[HSE06+BSE] orthorhombic CdMgO2 in #59: index of refraction n at a wavelength of 589 nm accounting for electron-hole attraction = 2.233
[G0W0+BSE] two-layer pseudowollastonite (CaSiO3) in #15, (001)-plane biaxial strain: +2%: index of refraction n at a wavelength of 589 nm accounting for electron-hole attraction = 1.682 [experiment: unstrained CaSiO3 (α, pseudowollastonite, C2/c): refractive index 1.615]
[HSE06+BSE] ScInAl2N4 in P2/m, -1% biaxial strain in the (001) plane: index of refraction n at a wavelength of 589 nm accounting for electron-hole attraction = 2.676
[HSE06+BSE] tetragonal VBiO4 in #141, at the lattice parameters of YVO4: index of refraction n at a wavelength of 589 nm accounting for electron-hole attraction = 2.553 [experiment: unstrained VBiO4 (phase not stated): refractive index 2.45 (single crystal, at 670 nm, mean refractive index)]
[HSE06+BSE] rhombohedral Zn3BeS3Se in #160: index of refraction n at a wavelength of 589 nm accounting for electron-hole attraction = 2.625
[HSE06+BSE] BaPbHf2O6 in Cm: index of refraction n at a wavelength of 589 nm accounting for electron-hole attraction = 2.229
[HSE06+BSE] 2H-SiC, +2.4% biaxial (11-20) strain at constant perpendicular cell length: index of refraction n at a wavelength of 589 nm accounting for electron-hole attraction = 2.748 [experiment: unstrained SiC (2H, P63mc): refractive index 2.6686 (at 500 nm)]
[HSE06+BSE] orthorhombic MgLi2Br4 in #65, under +2.25% shear between [100] and [001]: index of refraction n at a wavelength of 589 nm accounting for electron-hole attraction = 2.027
[HSE06+BSE] MgAl2GeO6 in R3: index of refraction n at a wavelength of 589 nm accounting for electron-hole attraction = 1.862
[G0W0+BSE] SrCaO2 in I41/amd: index of refraction n at a wavelength of 589 nm accounting for electron-hole attraction = 1.905
[HSE06+BSE] rock-salt CaO in Fm-3m: index of refraction n at a wavelength of 589 nm accounting for electron-hole attraction = 2.012 [experiment: refractive index 1.837 (at 600 nm)]
[G0W0+BSE] tetragonal NaHS in #87, (001)-plane biaxial strain: +2.4%: index of refraction n at a wavelength of 589 nm accounting for electron-hole attraction = 1.935
[HSE06+BSE] rhombohedral BiYO3 in #148: index of refraction n at a wavelength of 589 nm accounting for electron-hole attraction = 2.373
[HSE06+BSE] rhombohedral Pb2NaKBr6 in #146: index of refraction n at a wavelength of 589 nm accounting for electron-hole attraction = 2.463
[HSE06+BSE] AgAlS2 in P3m1: index of refraction n at a wavelength of 589 nm accounting for electron-hole attraction = 2.926 [experiment: AgAlS2 (chalcopyrite, I-42d): refractive index 2.3]
[HSE06+BSE] tetragonal AlN in #136: index of refraction n at a wavelength of 589 nm accounting for electron-hole attraction = 2.164 [experiment: AlN (phase not stated): refractive index 2.2 (visible light)]
[HSE06+BSE] InAl2BN4 in P-42m: index of refraction n at a wavelength of 589 nm accounting for electron-hole attraction = 2.434
[HSE06+BSE] BiGaO3 in Pcca: index of refraction n at a wavelength of 589 nm accounting for electron-hole attraction = 2.336
[HSE06+BSE] trigonal KRb2I3 in #164: index of refraction n at a wavelength of 589 nm accounting for electron-hole attraction = 1.911
[HSE06+BSE] monoclinic Zr2Lu2O7 in #12: index of refraction n at a wavelength of 589 nm accounting for electron-hole attraction = 2.002
[HSE06+BSE] GaAl3N4 in P3m1, at 20 GPa: index of refraction n at a wavelength of 589 nm accounting for electron-hole attraction = 2.200
[HSE06+BSE] monoclinic Al2BaO4 in #5, under uniaxial strain of -3.6% in the [001] direction: index of refraction n at a wavelength of 589 nm accounting for electron-hole attraction = 1.796 [experiment: unstrained Al2BaO4 (P63): refractive index 1.683 (at 589 nm)]
[HSE06+BSE] Ca2Sn3O8 in C2/m, +2% uniaxial strain along [010], other dimensions held: index of refraction n at a wavelength of 589 nm accounting for electron-hole attraction = 1.958
[HSE06+BSE] trigonal Ga2Al2SrBaO8 in #147: index of refraction n at a wavelength of 589 nm accounting for electron-hole attraction = 1.854
[HSE06+BSE] orthorhombic Sn2GeSiO8 in #65: index of refraction n at a wavelength of 589 nm accounting for electron-hole attraction = 1.983
[G0W0+BSE] monoclinic Al2Mg2CaN4 in #8: index of refraction n at a wavelength of 589 nm accounting for electron-hole attraction = 2.263
[HSE06+BSE] rhombohedral ZrBi2BaO6 in #148, P = 4.5 GPa: index of refraction n at a wavelength of 589 nm accounting for electron-hole attraction = 2.393
[G0W0+BSE] orthorhombic CClN in #59, P = 3 GPa: index of refraction n at a wavelength of 589 nm accounting for electron-hole attraction = 1.720
[HSE06+BSE] orthorhombic BeCsCl3 in #36: index of refraction n at a wavelength of 589 nm accounting for electron-hole attraction = 1.760
[HSE06+BSE] MgO in Fm-3m, +1.5% uniaxial strain along [111], other dimensions held: index of refraction n at a wavelength of 589 nm accounting for electron-hole attraction = 1.859 [experiment: unstrained MgO (periclase, Fm-3m): refractive index 1.74 (visible light)]
[HSE06+BSE] hexagonal YSH in #187: index of refraction n at a wavelength of 589 nm accounting for electron-hole attraction = 3.006
[G0W0+BSE] BeZn2S3 in P3m1, at 1 GPa: index of refraction n at a wavelength of 589 nm accounting for electron-hole attraction = 2.390